First-principles data

[GW (G0W0@r²SCAN)] scheelite-type ScVO4: computed band gap = 4.08 eV [measured: ScVO4 (I41/amd): optical gap 3.49 eV (77 K, lowest band of the luminescence excitation spectrum)]
[HSE] Cd3Sn3S4Se2 [P3m1, trigonal]: computed band gap = 0.00 eV
[HSE] ZnAu3 [Pm-3m, cubic]: computed band gap = 0.00 eV
[SCAN+rVV10] La2NiZnB [P4/mmm, tetragonal]: computed band gap = 0.00 eV
[HSEsol] InAl3N4 [P3m1, trigonal]: computed band gap = 2.53 eV
[HSE06+D3] HP1-SiS2: computed band gap = 4.32 eV
[PBE0] Al5P2As3 [I-4m2, tetragonal], +2% biaxial strain in the (110) plane, other dimensions held: computed band gap = 2.72 eV
[LDA] TaIrSi [F-43m, cubic]: computed band gap = 0.70 eV
[HSE] Na2BaO2 [P-3m1]: computed band gap = 4.22 eV
[LDA] Sc6Zn2AlIn3 [I4mm, tetragonal]: computed band gap = 0.00 eV
[HSE] InAl3P2As2 [R3m, rhombohedral], +1% biaxial strain in the (0001) plane: computed band gap = 2.06 eV
[vdW-DF-C09] RbCl2F [P4/mmm, tetragonal]: computed band gap = 1.99 eV
[r²SCAN] MgAl2GeN4 [Pm]: computed band gap = 2.78 eV
[rev-vdW-DF2] HfO2 [P42/nmc], +2.4% biaxial strain in the (100) plane: computed band gap = 4.52 eV [measured: HfO2 (phase not stated): band gap 6.0 eV (gate oxide)]
[HISS] InGaSbN [P4/nmm, tetragonal]: computed band gap = 0.00 eV
[LDA] Ca2NiPdIn4 [Amm2, orthorhombic]: computed band gap = 0.00 eV